{"formula": "trigonal Ga₃Al₃P₄As₂", "sg": "P3m1, trigonal", "xc": "WC", "atomic volume [Å3/atom]": 21.1}
{"formula": "rhombohedral Pb₄CdSTe₄", "sg": "R3m, rhombohedral", "xc": "r²SCAN", "atomic volume [Å3/atom]": 31.7}
{"formula": "tetragonal TaMoNb₄W₆", "sg": "I4/mmm, tetragonal", "xc": "TPSS", "atomic volume [Å3/atom]": 16.6}
{"formula": "trigonal Sc₂InAl₃N₆", "sg": "P3̄m1, trigonal", "case": "biaxially strained by +0.8% in the (0001) plane", "xc": "PET-OMAD-S (machine-learned potential)", "atomic volume [Å3/atom]": 10.1}
{"formula": "tetragonal Ti₂TaNi", "sg": "P4/mmm, tetragonal", "xc": "GGA-PBEsol", "remark": "doubtful: it relaxed to a cell whose proportions differ from the given one's by over 8%", "atomic volume [Å3/atom]": 15.1}
{"formula": "TaPO5", "sg": "P4/nmm", "xc": "GGA-PBEsol", "atomic volume [Å3/atom]": 11.9, "experimental value": "TaPO5 (P21/c): volume = 14.08 Å³/atom (diffraction)"}
{"formula": "monoclinic lutetium(III) selenide", "sg": "C2/c, monoclinic", "xc": "SevenNet-l3i5+D3(BJ) (machine-learned potential)", "atomic volume [Å3/atom]": 26.0}
{"formula": "trigonal ordered Mo₀.₅W₀.₅Te₂", "sg": "P3̄m1, trigonal", "case": "(2,2) superlattice", "xc": "rVV10", "atomic volume [Å3/atom]": 26.6}
{"formula": "trigonal Li₂HfI₆", "sg": "P3̄1m, trigonal", "xc": "rVV10", "atomic volume [Å3/atom]": 34.0}
{"formula": "monoclinic Ba₃CuAg₂O₆", "sg": "C2/m, monoclinic", "xc": "MACE-MPA-0 (machine-learned potential)", "atomic volume [Å3/atom]": 17.0}
{"formula": "cubic ZrNb₃C₄", "sg": "Pm3̄m, cubic", "xc": "PET-OMAD-S (machine-learned potential)", "atomic volume [Å3/atom]": 11.4}
{"formula": "Nb2Cr", "sg": "I4/mcm", "xc": "r2SCAN+rVV10", "atomic volume [Å3/atom]": 16.3}